## rhombohedral ordered LiZnP0.5As0.5 in #160, ε_biax = +3.6% in the (0001) plane
DFT (PBE) results
average volume per atom: 17.8 Å^3/atom

## monoclinic ordered Ta0.5Nb0.5C in #5
DFT (PBEsol) results
average volume per atom: 11.0 Å^3/atom

## hexagonal ordered W0.5Mo0.5S2 in #187
rVV10 results
average volume per atom: 18.6 Å^3/atom

## orthorhombic IrPt2 in #71, ε_biax = +1% in the (001) plane
DFT (PBE) results
average volume per atom: 15.4 Å^3/atom

## rhombohedral ordered Rb0.5Na0.5O4Cl in #160
MACE-MPA-0+D3(BJ) (machine-learned potential) results
average volume per atom: 17.1 Å^3/atom

## orthorhombic Fe4CdB4Pb in #65
PET-OMat-S (machine-learned potential) results
average volume per atom: 11.3 Å^3/atom

## VSSe in P3m1
PBE+D3(BJ) results
average volume per atom: 17.4 Å^3/atom

## RuCo3 in Cmc21
SevenNet-0 (machine-learned potential) results
average volume per atom: 11.6 Å^3/atom

## rock-salt InN in Fm-3m, -0.75% uniaxial strain along [001]
DFT (PBEsol) results
average volume per atom: 12.5 Å^3/atom
lab value: unstrained InN (P63mc): volume = 15.39 Å³/atom (diffraction)

## orthorhombic MnSiO4 in #65, ε_biax = -0.5% in the (001) plane
SevenNet-0 (machine-learned potential) results
average volume per atom: 8.8 Å^3/atom

## PdInSn2 in P-3m1, +2.4% biaxial strain in the (10-10) plane
PET-OMat-S (machine-learned potential) results
average volume per atom: 25.3 Å^3/atom

## tetragonal Bi2O2Se in #139
PET-OMat-S+D3(BJ) (machine-learned potential) results
average volume per atom: 18.4 Å^3/atom
lab value: volume = 18.49 Å³/atom (diffraction)

## hexagonal TaSTe in #187
PBE+D3(BJ) results
average volume per atom: 21.4 Å^3/atom

## Cu3AsSe4 in I-42m, +1.5% uniaxial strain along [100]
PET-MAD-S 1.6 (machine-learned potential) results
average volume per atom: 21.5 Å^3/atom

## cubic antiperovskite Sr3SnO
DFT (PBE) results
average volume per atom: 27.7 Å^3/atom

## monoclinic MnCoNi6 in #12, ε_biax = +0.5% in the (001) plane
MACE-MPA-0 (machine-learned potential) results
average volume per atom: 11.3 Å^3/atom

## orthorhombic BaBiO2I in #63
PBE+D4 results
average volume per atom: 25.7 Å^3/atom
lab value: volume = 24.69 Å³/atom (diffraction)

## orthorhombic ordered Mg0.75Zn0.25S0.75Se0.25 in #25, ε_biax = -3% in the (001) plane
DFT (PBEsol) results
average volume per atom: 22.0 Å^3/atom

## MgZnO2 in P-4m2, +1% biaxial strain in the (001) plane
PBE+D4 results
average volume per atom: 12.3 Å^3/atom

## TaWMo2P4 in Amm2
DFT (PBEsol) results
average volume per atom: 14.5 Å^3/atom

## trigonal Sn2PtSe6 in #164, under 1.5 GPa pressure
rev-vdW-DF2 results
average volume per atom: 23.9 Å^3/atom

## tetragonal Cu2GaBS4 in #82
DFT (PBEsol) results
average volume per atom: 15.9 Å^3/atom

## TiN
vdW-DF-cx results
average volume per atom: 9.4 Å^3/atom
lab value: volume = 9.49 Å³/atom (diffraction)

## SnC in R3m
rev-vdW-DF2 results
average volume per atom: 17.4 Å^3/atom